DFT results

| Formula | Space group | Case | Functional | Remark | Result | experimental value |
|---|---|---|---|---|---|---|
| CsRbSn₂Sb₂ | P3m1 | - | r²SCAN+rVV10 | - | quadrupole coupling size (Rb) 8.45 MHz; highest NQR line (Rb) 4.22 MHz | - |
| O$_{12}$PbRh$_2$Se$_4$ | P1 | - | r2SCAN | - | volume 14.1 Å³ per atom | - |
| GaSnZn | F$\bar{4}$3m | - | r2SCAN | - | states at the Fermi level per eV per atom of its element (Zn 3d) 0.017; states at the Fermi level per eV per atom of its element (Ga 4s) 0.17; states at the Fermi level per eV per atom of its element (Ga 4p) 0.26; states at the Fermi level per eV per atom of its element (Sn 5s) 0.081; states at the Fermi level per eV per atom of its element (Sn 5p) 0.44 | - |
| Se$_2$Sn | Fd$\bar{3}$m | 119Sn Mössbauer spectroscopy | r²SCAN+rVV10 | - | isomer shift against CaSnO3 or SnO2 (Sn) 1.34 mm/s; quadrupole splitting (Sn) 0.01 mm/s; field gradient Vzz (Sn) -0.157 ×10²¹ V/m²; field gradient's asymmetry (Sn) 0.00 | - |
| AlIn$_2$Se$_6$Y | C2/c | - | r²SCAN+rVV10 | - | electron mass (along b) 0.47 m_e; electron mass (along [10−1]) 0.60 m_e; electron mass (at 24° from the normal to the ab plane) 1.4 m_e | - |
| CuMg$_{14}$NiO$_{16}$ | Pmmm | - | r²SCAN+U | - | elastic constant (C44) 143 GPa; elastic constant (C55) 142 GPa; elastic constant (C66) 149 GPa | - |
| AsBa$_2$Rh | P2$_1$/m | - | r²SCAN+rVV10 | - | elastic constant (C11) 63.7 GPa; elastic constant (C12) 22.0 GPa; elastic constant (C13) 38.4 GPa; elastic constant (C22) 84.9 GPa; elastic constant (C23) 23.8 GPa; elastic constant (C33) 68.1 GPa | - |
| Hg$_2$InLi$_8$ | R$\bar{3}$m | - | r2SCAN | - | states at the Fermi level per eV per atom of its element (Hg 5d) 0.009; states at the Fermi level per eV per atom of its element (In 5s) 0.074; states at the Fermi level per eV per atom of its element (In 5p) 1.06 | - |
| Ga$_5$RhY$_3$ | P$\bar{6}$2m | - | r2SCAN | metallic, and in good metals electrons carry most of the heat | bulk over shear modulus 1.47; longitudinal sound speed 5.14 km/s; transverse sound speed 3.07 km/s; mean sound speed 3.39 km/s; Debye temperature 375 K; minimum lattice thermal conductivity 0.86 W/(m K) | - |
| Hf$_2$Ir$_2$La | I4/mmm | - | r2SCAN | - | bulk modulus 138 GPa | - |
| BeMnNaSe$_3$ | Cmcm | - | r2SCAN | - | quadrupole coupling size (Be) 0.107 MHz; highest NQR line (Be) 0.058 MHz; field gradient Vzz (Mn) 2.04 ×10²¹ V/m²; field gradient's asymmetry (Mn) 0.02; quadrupole coupling size (Mn) 16.3 MHz; highest NQR line (Mn) 4.89 MHz | - |
| orthorhombic perovskite samarium scandate | - | - | r²SCAN shifted to the HSE06 gap | - | refractive index at long wavelengths 2.02; electronic permittivity 4.08; refractive index at 589 nm 2.05; birefringence at long wavelengths 0.050; birefringence at 589 nm 0.053; Abbe number 44 | SmScO3 (Pnma): refractive index = 2.07 (film, ellipsometry at 400 nm) |